Computed values

According to SOGGA, the (001) surface of Zr8CN2 [C2/m] (9.7 Å film) has a work function φ of 4.0 eV. At the DFT-HSE06 level, a BaMg2As2(100) slab [I4/mmm, No. 139] (t_film = 17.2 Å) shows an ionization potential (IP) of 4.1 eV. According to r2SCAN+rVV10, a TiCoGeSi(100) slab [Pmn2_1, No. 31] (t_film = 7.6 Å) has a density of states within about 0.2 eV of the Fermi energy of 0.685 states/eV per atom. According to DFT-r2SCAN, a neutral native silicon interstitial in La2Ni3ZnSi4 [P-4m2, No. 115] (30-atom supercell) has a maximum host-atom displacement Δr_max of 2.126 Å. According to PBEsol+D3, a Ca2LaSbO6(001) slab [P2_1/c, No. 14] (t_film = 16.5 Å) (remark: doubtful: the cells may differ in a second way, such as a distortion that only some of them made, so their differences needn't come from the stated change) has an ionization potential (IP) of 4.1 eV. According to DFT-HSE06, a substitutional gallium impurity at the zinc site in Y2ZnO4 [C2/m, No. 12] (substituted fraction x = 1/4) has a calculated largest spacing between adjacent energy levels near the Fermi level of 2.326 eV, a calculated E_LUMO − E_HOMO of 1.091 eV, a total magnetization of the cell of 1 μ_B and a largest on-site spin moment of 0.069 μ_B. At the DFT-HSE06 level, a substitutional antimony impurity at the silicon site in TiTa2Si2 [P4/mbm, No. 127] (substituted fraction x = 1/12) shows a substitution energy of 2.8 eV. According to DFT-r2SCAN, a substitutional chromium impurity at the vanadium site in CsCl-type VRu (substituted fraction x = 1/16) has a lattice constant a of 2.997 Å, a mean dopant–neighbour distance over the 8 closest atoms of 2.658 Å and a per-atom volume change ΔV/V0 of 1.031 %. At the DFT-r2SCAN level, a substitutional rhenium impurity at the tungsten site in WMo2Cr [P4mm, No. 99] (substituted fraction x = 1/8) shows a density of states within about 0.4 eV of the Fermi energy of 0.615 states/eV per atom. According to DFT-r2SCAN, the (010) surface of CdS [Pmmn] (12.7 Å film) has a surface energy σ of 0.3 J m-2. According to mBEEF, a neutral indium-on-phosphorus antisite defect in In2GaP2As [P-3m1, No. 164] (24-atom supercell, referenced to the pure elements) (remark: doubtful: it includes the strain energy of another functional's geometry) has a formation energy of 0.1 eV. According to DFT-PBEsol, V3CrMn [Cmcm] has a formation enthalpy of -0.2 eV per atom. At the DFT-HSE06 level, ordered Hf0.5Ti0.5In0.5Al0.5 [P4mm, No. 99] shows a density of states within about 0.4 eV of the Fermi energy of 0.536 states/eV per atom. According to r2SCAN+D3(BJ), a sheet of Ti2Te2P [R-3m] (1 layer) has a density of states within about 0.2 eV of the Fermi energy of 0.395 states/eV per atom. At the vdW-DF2 level, a Co2PtPd(110) slab [P4/mmm, No. 123] (t_film = 9.3 Å) shows a calculated energy band gap of 0.0 eV. At the DFT-r2SCAN level, a neutral native nitrogen interstitial in ordered Hf0.125Ti0.875N [Cmmm, No. 65] (32-atom supercell) shows a density of states within about 0.4 eV of the Fermi energy of 0.375 states/eV per atom. According to vdW-DF, a neutral missing yttrium atom (next to 5 Se and 1 Zn) in Y4ZnSe3 [I4/mmm, No. 139] (32-atom supercell, referenced to the pure elements) (remark: doubtful: it includes the strain energy of another functional's geometry) has a formation energy of 1.6 eV. At the TM level, ordered ZrPtGa0.5Al0.5 [P-6m2, No. 187] shows a density of states within about 0.4 eV of the Fermi energy of 0.669 states/eV per atom. At the DFT-HSE06 level, a substitutional gold impurity at the palladium site (site 1 of 3) in ordered LaPd2As1.5P0.5 [P-4m2, No. 115] (substituted fraction x = 1/16) shows a density of states within about 0.4 eV of the Fermi energy of 0.267 states/eV per atom. At the DFT-r2SCAN level, HoH3O3 [P63/m] shows a magnetization M of 0.6 μB/atom. As measured, HoH3O3 (P63/m) has a saturation moment per atom of 1.086 μB (single crystal, along c, saturation magnetization in fields up to 14 kG). At the MACE-MPA-0 (machine-learned potential) level, Ti4InSbN2 [P-6m2, No. 187] shows a VRH shear modulus G of 80.23 GPa, an aggregate Young's modulus Y (VRH) of 204.9 GPa, a C11 of 259.4 GPa, a C12 of 99.75 GPa, a C13 of 96.00 GPa and a C33 of 276.1 GPa. According to r2SCAN+SOC, Sc3Ag2RhGe3 [Amm2] has a density of states within about 0.4 eV of the Fermi energy of 0.451 states/eV per atom. At the PBEsol+SOC level, LaAl2C2 [P-3m1, No. 164] shows a calculated energy band gap of 0.0 eV. According to r2SCAN+D3(BJ)-ATM+SOC, an Y2ZnAl(110) slab [Fm-3m, No. 225] (t_film = 5.0 Å) has a work function φ of 3.4 eV.